Simulation summary

| Compound | Space group | System | Method | Remark | Result | measured |
|---|---|---|---|---|---|---|
| BiMnSr2O6 | Fm-3m | - | AM05 | - | mean density of states in a window of roughly ±0.2 eV centred on EF 0.144 states/eV per atom; spin polarization ratio near the Fermi energy -1.46 %; maximum atom-resolved spin moment 2.802 μ_B | - |
| Sn2S3Se | Ima2 | +1% biaxial strain in the (001) plane | DFT-PBEsol | doubtful | hole eff. mass (directional harmonic avg.) 0.761 mₑ | - |
| MnTiCa2O6 | P4/mmm | - | WC | not the ground state | total magnetic moment per atom 0.3 Bohr magnetons per atom | - |
| SnZnO3 | R32 | - | PBE0@PBE | - | calculated direct band gap 3.805 eV | SnZnO3 (R-3): optical gap = 3.7 eV (at an unstated temperature, by optical absorption) |
| Mo3N2 | R3m | - | DFT-PBE | - | mass per unit volume 9.267 g/cm³; nearest-neighbor distance averaged over all atoms 2.160 Å; lattice constant a 2.901 Å; cell parameter along the c axis 23.29 Å; mean first-shell distance at the Mo site 2.165 Å | - |
| SnBr2 | Pnma | with the lattice vectors of SnCl2 | rev-vdW-DF2 | - | calculated direct band gap 2.578 eV | - |
| marcasite-type RuSb2 | - | -1.5% biaxial strain parallel to (100) | PET-OMat-S (machine-learned potential) | - | V/N 21 Å³ per atom | unstrained RuSb2 (Pnnm): volume = 21.05 Å³/atom (diffraction) |
| K | Im-3m | - | DFT-PBEsol | doubtful | V/N 71 Å³ per atom | volume = 72.23 Å³/atom (78 K, diffraction) |